DFT results

Measurements on bulk In2O3 (cubic bixbyite, Ia-3) find a band gap of 2.9 eV. According to HSE06@PBE, the (0001) face of corundum-type In₂O₃ (t_film = 7.4 Å) has a calculated Eg (direct) of 2.908 eV. According to PBE, the (110) face of NaTl (space group Pm3̄m, cubic) (t_film = 16.3 Å) has a mean nearest-neighbour distance of 3.349 angstrom, a height difference between the highest and lowest nuclei in the film of 14.88 angstrom and a shortest nearest-neighbor distance of 3.336 angstrom. At the PBEsol level, In on the Hf site (In_Hf) in pyrochlore Y₂Hf₂O₇ (space group Fd3̄m, cubic) (1 in every 8 substituted) shows a net spin magnetisation per cell of 0.988 μ_B and a largest local magnetic moment (spin contribution) of 0.109 μ_B. Measurements on MoTe2 (P63/mmc) find an electron affinity of 4.14 eV (film, 5.6 nm, UPS valence edge combined with the Tauc gap). At the rev-vdW-DF2 level, a 2D sheet of 2H-MoTe₂ (space group P6₃/mmc, hexagonal) (number of layers: 1) shows an electron affinity (EA) of 4.00 eV. At the PBEsol level, the (100) face of Ti₃Ta₂NbC₆ (space group C2/m, monoclinic) (t_film = 4.7 Å) (remark: doubtful: it includes the strain energy of another functional's geometry) shows a surface formation energy of 3.93 J m⁻². According to r2SCAN, a neutral Cd monovacancy (V_Cd) (next to 2 S and 2 Se) in Cd₃ZnS₂Se₂ (space group P1, triclinic) (32-site supercell) (remark: doubtful: the moment doesn't fit the electron count, so bands are partly filled on this k-mesh) has a net spin magnetisation per cell of 1.181 μ_B and a largest local magnetic moment (spin contribution) of 0.191 μ_B. At the vdW-DF2 level, Bi on the Zr site (Bi_Zr) in ZrTi₂N₃ (space group P3̄m1, trigonal) (1 in every 4 substituted) (remark: doubtful: it includes the strain energy of another functional's geometry) shows a substitution energy E_sub of 8.08 eV. As measured, AuSn4 (Aea2) has a volume of 24.84 Å³/atom (diffraction). At the SevenNet-0 (machine-learned potential) level, η-AuSn₄ (space group Ccce, orthorhombic) shows a mean atomic volume of 26.5 Å³ per atom.